We ran r2SCAN on Sc$_{3}$B$_{4}$C (Cm) and found that its ΔH$_{f}$ is -0.80 eV per atom.
We ran r2SCAN on Er2MoO5 (P42/m) and found that its ΔH$_{f}$ is -3.26 eV per atom.
We ran r2SCAN+U on LiYMn₃O₈ (Cm, No. 8) and found that its ΔH$_{f}$ is -2.35 eV per atom.
When Ru$_{2}$O$_{2}$(SO$_{4}$) (P4$_{2}$/mbc) is calculated with r2SCAN+rVV10, the ΔH$_{f}$ is -1.03 eV per atom.
We ran r2SCAN on HfTa$_{4}$C$_{4}$As (P6$_{3}$/mmc) and found that its ΔH$_{f}$ is -0.77 eV per atom.
When Zn2Au2O3 (R-3m) is calculated with r2SCAN, the ΔH$_{f}$ is -0.71 eV per atom.
When YPtAuCd (F$\bar{4}$3m) is calculated with r2SCAN+rVV10, the ΔH$_{f}$ is -0.79 eV per atom.
When Zn$_{2}$BeO$_{3}$ (Cc) is calculated with r2SCAN, the ΔH$_{f}$ is -2.05 eV per atom.
We ran r2SCAN+rVV10 on Ru$_{2}$AgP$_{3}$ (Pm) and found that its ΔH$_{f}$ is -0.48 eV per atom.
We ran r2SCAN+rVV10 on Ga$_{2}$TeF$_{4}$ (P2$_{1}$/c) and found that its ΔH$_{f}$ is -2.27 eV per atom.
We ran r2SCAN on Ag$_{2}$SiO$_{5}$ (P$\bar{1}$) and found that its ΔH$_{f}$ is -1.16 eV per atom.
We ran r2SCAN on Sr$_{2}$Lu$_{2}$O$_{5}$ (P2$_{1}$/m) and found that its ΔH$_{f}$ is -3.46 eV per atom.
When Hf$_{3}$NbC$_{4}$ (R$\bar{3}$m) is calculated with r2SCAN, the ΔH$_{f}$ is -0.99 eV per atom.
When B$_{28}$C$_{3}$ (P1) is calculated with r2SCAN, the ΔH$_{f}$ is -0.05 eV per atom.
When LiCuMg$_{5}$NiO$_{8}$ (Immm) is calculated with r2SCAN+U, the ΔH$_{f}$ is -2.40 eV per atom.
When FeNbO$_{2}$F$_{4}$ (P2$_{1}$) is calculated with r2SCAN+U+rVV10, the ΔH$_{f}$ is -2.86 eV per atom.
When SrMn2Co2AlGe2Si (P4mm) is calculated with r2SCAN, the ΔH$_{f}$ is -0.34 eV per atom.
When BaZnO (P4/mmm) is calculated with r2SCAN, the ΔH$_{f}$ is -1.74 eV per atom.
We ran r2SCAN+rVV10 on La$_{4}$CuP$_{4}$O (Cm) and found that its ΔH$_{f}$ is -1.82 eV per atom.
We ran r2SCAN on NaCdOF (P4/mmm) and found that its ΔH$_{f}$ is -2.02 eV per atom.
We ran r2SCAN on Ta7Bi (P4/nmm) (no spin) and found that its ΔH$_{f}$ is 0.02 eV per atom.
When Mg$_{5}$In$_{2}$S$_{8}$ (P$\bar{3}$m1) is calculated with r2SCAN+rVV10, the ΔH$_{f}$ is -1.37 eV per atom.
When SrCaMoO$_{5}$ (C2) is calculated with r2SCAN, the ΔH$_{f}$ is -2.81 eV per atom.
We ran HSE06+D3 on BiCo$_{2}$GaO$_{5}$ (Pca2$_{1}$) and found that its ΔH$_{f}$ is -1.52 eV per atom.
When KNa2AcBi2Se6 (C2/m) is calculated with r2SCAN+rVV10, the ΔH$_{f}$ is -1.25 eV per atom.
When ScGa$_{4}$ (I4/mmm) (spin-paired calculation) is calculated with r2SCAN, the ΔH$_{f}$ is -0.39 eV per atom.
When beta-molybdenum monoboride (spin-paired calculation) is calculated with r2SCAN, the ΔH$_{f}$ is -0.51 eV per atom. Measurements on MoB (I41/amd) find a formation enthalpy of -103.9 kJ/mol (powder, 298 K).
We ran r2SCAN+rVV10 on FeCo$_{2}$Sn$_{3}$As$_{4}$ (C2/c) (spin-paired calculation) and found that its ΔH$_{f}$ is -0.10 eV per atom.
We ran r2SCAN+rVV10 on CoAu$_{2}$Te$_{5}$ (P$\bar{1}$) and found that its ΔH$_{f}$ is -0.09 eV per atom.
When CaZr5C3 (P-3m1) is calculated with r2SCAN, the ΔH$_{f}$ is -0.67 eV per atom.
We ran r2SCAN on FeTiN (P4/nmm) and found that its ΔH$_{f}$ is -1.21 eV per atom.
When CaAl$_{2}$HfO$_{6}$ (Pbcn) is calculated with r2SCAN, the ΔH$_{f}$ is -3.45 eV per atom.